Computed values

When the strontium tin zirconium oxide Sr₂SnZrO₆ (Amm2, orthorhombic) (at 2 GPa) is calculated with SevenNet-l3i5 (machine-learned potential), the volume is 14.2 Å³ per atom.
We ran PET-OMat-S (machine-learned potential) on the manganese germanide Mn₃Ge (Pm-3m, cubic) and found that its volume is 12.2 Å³ per atom.
We ran DFT (PBE) on SbNbO₄ (Cmmm, orthorhombic) (at 4 GPa) and found that its volume is 13.6 Å³ per atom. In experiments on SbNbO4 (Pna21) at ambient pressure, the volume is 13.47 Å³/atom (diffraction).
When the sodium gold arsenide NaAuAs (P6₃/mmc, hexagonal) is calculated with PET-MAD-S 1.6 (machine-learned potential), the volume is 23.6 Å³ per atom.
We ran DFT (PBE) on In₂CoNiBi₂ intermetallic (R3m, rhombohedral) (+1.5% uniaxial strain along [0001]) and found that its volume is 22.5 Å³ per atom.
We ran DFT (PBEsol) on the barium lead zirconium oxide BaPbZr₂O₆ (Pmm2, orthorhombic) and found that its volume is 14.6 Å³ per atom.
When the cobalt nickel silicide CoNi₄Si₁₀ (R-3m, rhombohedral) is calculated with GFN1-xTB (tight binding), the volume is 14.6 Å³ per atom.
We ran MACE-MPA-0 (machine-learned potential) on InAl3O6 (C2/m) and found that its volume is 11.1 Å³ per atom.
When YScIn2N4 (Pmmm) (+2% uniaxial strain along [001]) is calculated with DFT (PBEsol), the volume is 12.9 Å³ per atom.
We ran DFT (PBE) on TiNbRu₄Al₂ intermetallic (R-3m, rhombohedral) and found that its volume is 14.5 Å³ per atom.
When calcite CaCO3 (R-3c) (at 2 GPa) is calculated with r2SCAN meta-GGA, the volume is 12.0 Å³ per atom. As measured, CaCO3 (R-3c) at ambient pressure has a volume of 12.22 Å³/atom (diffraction).
When NaLaScNbO₆ (C2/m, monoclinic) (+3% uniaxial strain along [100]) is calculated with DFT (PBEsol), the volume is 12.8 Å³ per atom.
When 4H-silicon carbide (at 10 GPa) is calculated with PET-MAD-S 1.6 (machine-learned potential), the volume is 9.9 Å³ per atom. As measured, SiC (R3m) at ambient pressure has a volume of 10.33 Å³/atom (diffraction).
When ordered Cd₀.₅Zn₀.₅Te (P3m1, trigonal) is calculated with WC, the volume is 31.1 Å³ per atom.
We ran GFN1-xTB (tight binding) on HfSi₂N₄ (Pm, monoclinic) (-1% uniaxial strain along [010]) and found that its volume is 12.5 Å³ per atom.
We ran PBE+D3(BJ) on Bi₂SeTe₂ (R-3m, rhombohedral) and found that its volume is 31.7 Å³ per atom.
When Zr3TiO8 (P-43m) is calculated with r2SCAN meta-GGA, the volume is 10.9 Å³ per atom.
We ran rev-vdW-DF2 on MgGeO₂ (P4mm, tetragonal) (at 1 GPa) and found that its volume is 14.7 Å³ per atom.
We ran DFT (PBE) on ordered Ta₀.₅Nb₀.₅C (P-6m2, hexagonal) and found that its volume is 13.2 Å³ per atom.
We ran DFT (PBEsol) on Ga₃As₂Sb (P3m1, trigonal) and found that its volume is 24.6 Å³ per atom.
We ran WC on TaSiGeC (R3m, rhombohedral) and found that its volume is 16.6 Å³ per atom.
When CaF2-type cobalt disilicide is calculated with DFT-LDA, the volume is 12.3 Å³ per atom. Experimentally, it has a volume of 12.87 Å³/atom (diffraction).
We ran PET-MAD-S 1.6 (machine-learned potential) on the indium gallium nitride InGa₂N₃ (P6₃mc, hexagonal) (-0.5% biaxial strain in the (0001) plane) and found that its volume is 12.6 Å³ per atom.
We ran DFT (PBE) on ordered Ba₀.₅Sr₀.₅HfO₃ (P4₂/mcm, tetragonal) and found that its volume is 14.4 Å³ per atom.